Computed values

With GGA-PBEsol, we obtain for tetragonal calcium tungstate (I41/a) an average high-frequency dielectric constant of 3.929, a direction-averaged n(0) of 1.982 and a refractive index difference n_e − n_o of 0.021. In the lab, it shows an electronic permittivity of 3.75 (scheelite, along c), a refractive index of 1.9368 (scheelite, single crystal) and a size of the birefringence of 0.017 (scheelite, at 589 nm).
With GGA-PBEsol, we obtain for orthorhombic ZrTiN2O (Fmm2) (remark: doubtful: it relaxed to a cell whose proportions differ from the given one's by over 8%) an average high-frequency dielectric constant of 7.366 and a direction-averaged n(0) of 2.714.
Calculations on tetragonal SrCaSF2 (P4/mmm) (2/2 SL) with r2SCAN meta-GGA yield an average high-frequency dielectric constant of 3.516, a direction-averaged n(0) of 1.875 and a refractive index difference n_e − n_o of -0.136.
Calculations on hexagonal strontium oxide (P63/mmc) with GGA-PBEsol yield an average high-frequency dielectric constant of 3.988, a direction-averaged n(0) of 1.997 and a refractive index difference n_e − n_o of 0.051. In the lab, SrO (Fm-3m) shows a refractive index of 1.871 (at 589 nm). In the lab, SrO (NaCl type, Fm-3m) shows an electronic permittivity of 3.31.
With GGA-PBEsol, we obtain for monoclinic Hg3PClI2 (Pm) (remark: doubtful) an average high-frequency dielectric constant of 8.799 and a direction-averaged n(0) of 2.966.
With r2SCAN+D3(BJ)-ATM, we obtain for In2O3 (C2/m) an average high-frequency dielectric constant of 4.853 and a direction-averaged n(0) of 2.203. When In2O3 (Ia-3) is measured, the electronic permittivity is 4.08 (single crystal). When In2O3 (cubic, Tl2O3 type, Ia-3) is measured, the refractive index is 2.08 (at 589.3 nm).
With r2SCAN meta-GGA, we obtain for monoclinic ordered Ba0.25Sr0.25Ca0.5O2 (C2/m) an average high-frequency dielectric constant of 3.277 and a direction-averaged n(0) of 1.810.
With r2SCAN meta-GGA, we obtain for cubic ordered Mg0.5Cd0.5Al2O4 (F-43m) an average high-frequency dielectric constant of 3.162, a direction-averaged n(0) of 1.778 and a refractive index difference n_e − n_o of 0.000.
Calculations on monoclinic Sr2SnTe3 (C2/m) with GGA-PBEsol (remark: doubtful) yield an average high-frequency dielectric constant of 9.527 and a direction-averaged n(0) of 3.087.
Calculations on ZnTiN2 (P3m1) with r2SCAN meta-GGA yield an average high-frequency dielectric constant of 10.74 and a direction-averaged n(0) of 3.277.
Calculations on zinc-blende CdTe (F-43m) (+3% uniaxial strain along [110]) with GGA-PBEsol (remark: doubtful) yield an average high-frequency dielectric constant of 9.162, an average lattice thermal conductivity at 300 K of 6.287 W/(m K), a directionally averaged lattice thermal conductivity at 300 K without isotope scattering of 6.421 W/(m K) and a direction-averaged n(0) of 3.027. In the lab, unstrained CdTe (F-43m) shows an electronic permittivity of 7.1 and a refractive index of 2.69 (at 10000 nm, 298 K). In the lab, unstrained CdTe (sphalerite, F-43m) shows a thermal conductivity of 5.85 W/(m K) (300 K).
Calculations on monoclinic SrInS2Cl (C2/m) with r2SCAN meta-GGA yield an average high-frequency dielectric constant of 4.257 and a direction-averaged n(0) of 2.063.